Simulation summary

## RbCoRhS3 (space group P21/m)
r²SCAN results
cell volume per atom: 21.4 A^3/atom

## La3SiSb (space group Cmmm)
r²SCAN+rVV10 results
cell volume per atom: 30.7 A^3/atom

## MgIn4 (space group I4/m)
r²SCAN results
cell volume per atom: 24.8 A^3/atom

## cementite (Fe3C) (space group Pnma)
r²SCAN results
cell volume per atom: 9.6 A^3/atom
observed: volume 9.68 Å³/atom (220 K, diffraction)

## Pd8GaTe2 (space group Immm)
r²SCAN results
cell volume per atom: 16.8 A^3/atom

## Rb2MgV3F12 (space group C2/m)
r²SCAN+U results
cell volume per atom: 15.4 A^3/atom

## Ra2MgBi2 (space group Ibam)
r²SCAN+rVV10 results
cell volume per atom: 41.7 A^3/atom

## Y5In2Ga (space group Pbam)
r²SCAN results
cell volume per atom: 27.6 A^3/atom

## CsTl3F6 (space group P21/c)
r²SCAN results
cell volume per atom: 21.6 A^3/atom

## KLiCrSe3 (space group P21/m)
r²SCAN results
cell volume per atom: 23.2 A^3/atom

## Na2MnTi2Se6 (space group C2/m)
r²SCAN results
cell volume per atom: 23.1 A^3/atom

## Ti3PdZn4 (space group Pmmn)
r²SCAN results
cell volume per atom: 15.0 A^3/atom